Crystal & Space group & Case & Method & Remark & Result & experiment \\
\hline
Y$_{2}$ZnSi & #38 & - & r2SCAN-L & - & density of states within about 0.2 eV of the Fermi energy 0.912 states/eV per atom; mean Fermi speed 2.406 10⁵ m/s & - \\
La$_{3}$AsPSe & #15 & - & SevenNet-0 (machine-learned potential) & - & compression modulus 67 GPa & - \\
herzenbergite (SnS) & - & biaxially strained by -2% in the (100) plane & r2SCAN & without LO-TO splitting & highest phonon wavenumber at q = 0 (without LO–TO splitting) 291 cm-1 & - \\
cubic perovskite CaSnO3 & Pm-3m & - & r2SCAN+D3(BJ)-ATM & - & volume 12.9 Å³ per atom & volume = 10.97 Å³/atom (diffraction) \\
Mg$_{3}$Rh$_{2}$PdIn$_{3}$ & #189 & - & PBEsol & - & volume 17.4 Å³ per atom & - \\
BeCdZn$_{2}$S$_{4}$ & #160 & - & PBEsol & without LO-TO splitting & highest phonon wavenumber at q = 0 (without LO–TO splitting) 597 cm-1 & - \\
TaNiCo$_{2}$Cu$_{2}$ & #44 & - & PBEsol+SOC & - & magnetic moment 0.24 Bohr magnetons per atom & - \\
Au$_{2}$InAlS$_{2}$Se$_{2}$ & #5 & biaxially strained by -2% in the (010) plane & r2SCAN & without LO-TO splitting & highest phonon wavenumber at q = 0 (without LO–TO splitting) 464 cm-1 & - \\
CdHg$_{3}$Se$_{2}$STe & #8 & - & PET-MAD-S 1.6 (machine-learned potential) & - & G$_{H}$ 12.61 GPa; Hill-averaged Young's modulus 34.68 GPa; Γ-point frequency of the computational cell's topmost phonon branch 237.6 cm-1; ΔE$_{mix}$ vs. R3m CdHg$_{3}$Se$_{3}$Te and R3m CdHg$_{3}$S$_{3}$Te 2.033 meV atom⁻¹; ν$_{VRH}$ 0.375; isotropic aggregate V$_{P}$ 2.972 km s⁻¹ & - \\
Zn$_{5}$S$_{4}$Te & #160 & under 3 GPa & SevenNet-0+D3(BJ) (machine-learned potential) & without LO-TO splitting & highest phonon wavenumber at q = 0 (without LO–TO splitting) 315 cm-1 & - \\
Mg2Cd4S3Se3 & P3m1 & -1% biaxial strain in the (0001) plane & LDA & doubtful: the cell may not be fully relaxed & calculated bandgap energy 0.90 eV & - \\
FrLiHgS$_{2}$ & #119 & [110]–[001] shear strain: +0.75% & MS-B86bl & - & calculated minimum direct band gap 1.404 eV & - \\
Na$_{3}$Ta$_{2}$NbO$_{9}$ & #65 & - & r2SCANh & - & volume 12.2 Å³ per atom & - \\
Sc6AlN7 & Immm & +1.6% biaxial strain in the (001) plane, other dimensions held & PET-OMAD-S (machine-learned potential) & - & lowest zone-center optical phonon frequency (negative if imaginary) -106.1 cm-1 & - \\
ZrGa2 & P6/mmm & +3% shear strain between [0001] and [11-20] & r2SCAN & doubtful & mean Fermi speed 4.761 10⁵ m/s & - \\
InCl & #63 & - & HSE06@PBE & - & calculated bandgap energy 1.43 eV & - \\
V$_{4}$SiTe$_{8}$ & #216 & - & optPBE-vdW & - & magnetic moment 0.33 Bohr magnetons per atom & - \\
Pb$_{3}$CdTe$_{4}$ & #47 & biaxially strained by +2% in the (001) plane & r2SCAN & - & longest Cd–neighbour distance in the first coordination sphere 3.303 Å; perpendicular strain ε$_{⊥}$ along the (001) normal -1.301 % & - \\
SrInClBr$_{2}$ & #11 & biaxially strained by +2.4% in the (001) plane & HSE12s & - & calculated minimum direct band gap 3.727 eV & - \\
cubic BaZrO$_{3}$ & #221 & +1% axial strain in the [001] direction & PET-MAD-S 1.6+D3(BJ) (machine-learned potential) & - & volume 14.8 Å³ per atom & unstrained BaZrO3 (Pm-3m): volume = 14.73 Å³/atom (diffraction) \\
BaLaTe2 & R-3m & - & PBEsol & - & single-crystal elastic constant C13 37.49 GPa; single-crystal elastic constant C33 63.41 GPa; single-crystal elastic constant C44 39.76 GPa; direction-averaged ω$_{p}$ 3.627 eV; ω$_{p}$ (basal plane) 3.653 eV; intraband plasma frequency ω$_{p}$ (E ∥ c) 3.573 eV & - \\
SrPb$_{2}$O$_{2}$F$_{2}$ & #12 & - & r2SCAN & doubtful: it includes the strain energy of another functional's geometry & heat of formation -2.38 eV atom⁻¹ & - \\
Hf$_{2}$Ge & #140 & [001]–[110] shear strain: +4.5% & PBEsol & - & lowest zone-center optical phonon frequency (negative if imaginary) 92.92 cm-1 & - \\
MgNi$_{2}$Sb & #225 & - & TM & - & density of states within about 0.2 eV of the Fermi energy 0.399 states/eV per atom; mean Fermi speed 6.496 10⁵ m/s & - \\
Cd$_{2}$OTe & #156 & under 1 GPa & r2SCAN & - & density of states within about 0.2 eV of the Fermi energy 0.213 states/eV per atom; mean Fermi speed 4.104 10⁵ m/s & - \\
SrIr5 & P6/mmm & - & PET-OMat-S (machine-learned potential) & - & lowest zone-center optical phonon frequency (negative if imaginary) -45.78 cm-1 & - \\
γ-InSe & R3m & +3% shear strain between [1-100] and [0001] & PBEsol+D3 & - & strain energy 1.173 meV atom⁻¹; shear stress 0.452 GPa & - \\
hexagonal GaN & - & -1.2% axial strain in the [1$\bar{1}$00] direction & Stillinger-Weber (force field) & - & strain energy 1.461 meV atom⁻¹; uniaxial stress (tension positive) -3.282 GPa & - \\
LiRuF$_{6}$ & #149 & +3% equibiaxial strain in (11$\bar{2}$0), other strain components zero & HSE06 & - & highest spin magnetic moment among all atomic sites 1.895 μ_B; strain energy 4.256 meV atom⁻¹; mean in-plane normal stress in the tension-positive convention 1.649 GPa & - \\
Ag2PbSTe2 & Cmc21 & - & r2SCAN & - & heat of formation -0.12 eV atom⁻¹ & - \\
NaLiRb2S2 & C2 & - & PET-OMAD-S (machine-learned potential) & - & volume 29.0 Å³ per atom & - \\
YTiB4 & P6/mmm & on the lattice of YZrB4 & PBEsol+DMFT & - & maximum dynamically screened moment of a d shell in the paramagnetic state 0.035 μ_B; largest instantaneous d-shell magnetic moment 1.531 μ_B; m*/m$_{band}$ 1.049 & - \\